DFT results

[DFT (r2SCAN)] AgAuTe4 (space group P2/c): average volume per atom = 29.4 Å³/atom [experimental value: volume 27.76 Å³/atom (diffraction)]
[DFT-PBE] NdRu₂Ge₂ (space group I4/mmm) (remark: 4f moments left out): magnetic moment per atom = 0.00 Bohr magnetons per atom
[DFT (r2SCAN)] WCo (space group P4/mmm): maximum local magnetic moment = 1.42 μB, Js = 0.00 T, spin polarization ratio at the Fermi energy (absolute value) = 0.0 %, energy gain of the FM state over the most stable alternative spin configuration = -141 meV per magnetic atom
[DFT-PBE] CrMnB4 (space group P-6m2): magnetic moment per atom = 0.00 Bohr magnetons per atom
[hybrid DFT (HSE06)] NbBr2Cl2 (space group P-1): calculated minimum vertical gap between the valence and conduction bands = 1.45 eV
[DFT (r2SCAN)] FeIr (space group P-6m2): average volume per atom = 13.2 Å³/atom
[r²SCAN+rVV10] Rb₂AuRhCl₆ (space group Fm-3m): theoretical density = 4.60 g cm⁻³, E_hull (compound itself excluded from the hull) = 81 meV/atom, E_coh per atom = 3.25 eV atom⁻¹
[r²SCAN+rVV10] trigonal GST: theoretical density = 6.27 g cm⁻³, E_hull (compound itself excluded from the hull) = 29 meV/atom, E_coh per atom = 2.99 eV atom⁻¹, DOS at EF = 0.06 per eV per atom [experimental value: density 6.35 g/cm³ (trigonal, single crystal, X-ray density)]
[DFT-PBE] ZrCoSi₂ (space group Cmcm): bulk modulus = 162 GPa
[DFT (r2SCAN)] Ca₂Mn₅In₃ (space group I4/mmm): average volume per atom = 22.2 Å³/atom
[DFT (r2SCAN)] Ca3Zn5Ge (space group C2/m): magnetic moment per atom = 0.00 Bohr magnetons per atom
[DFT-PBE] magnesium indium telluride (space group I-4): theoretical density = 4.91 g cm⁻³, E_hull (compound itself excluded from the hull) = -15 meV/atom, E_coh per atom = 2.75 eV atom⁻¹ [experimental value: MgIn2Te4 (β-Cu2HgI4 type, I-42m): density 5.39 g/cm³]